DFT results

delafossite copper(I) gallium oxide [R-3m, No. 166] by WC → volume 11.0 Å³/atom [lab value: volume = 11.32 Å³/atom (diffraction)]
Sr2ZrSnO6 [P4/mbm, No. 127] by SevenNet-l3i5 (machine-learned potential) → volume 14.1 Å³/atom
NiFe [P4/nmm, No. 129], -2% isotropic strain within the (110) plane by PET-OMat-S (machine-learned potential) → volume 11.1 Å³/atom [lab value: unstrained NiFe (P4/mmm): volume = 11.49 Å³/atom (diffraction)]
HfMoPb2S4 [P-6m2, No. 187], +4.5% strain applied along the [1-100] axis by rev-vdW-DF2 → volume 23.0 Å³/atom
CaFeOS [Cmc21], at 8 GPa by PBE → volume 15.3 Å³/atom [lab value: CaFeOS (P63mc) at ambient pressure: volume = 17.29 Å³/atom (293 K, diffraction)]
LaY2GaO6 [P3m1] by PBEsol → volume 13.1 Å³/atom
NbCrGe [P-62m, No. 189], +4.5% strain applied along the [0001] axis by PET-MAD-S 1.6 (machine-learned potential) → volume 14.9 Å³/atom
AlNbO4 (aluminium niobate) [P-4m2, No. 115], P = 6 GPa by PBE → volume 9.7 Å³/atom
Cd5S3Se2 [I-4m2, No. 119] by LDA → volume 25.6 Å³/atom
InGaAlSb3 [P3m1, No. 156] by revTPSS → volume 31.1 Å³/atom
B2 cobalt monoaluminide by EAM (force field) → volume 13.1 Å³/atom
In5Sn [R32, No. 155], -1% isotropic strain within the (0001) plane by PBEsol → volume 25.7 Å³/atom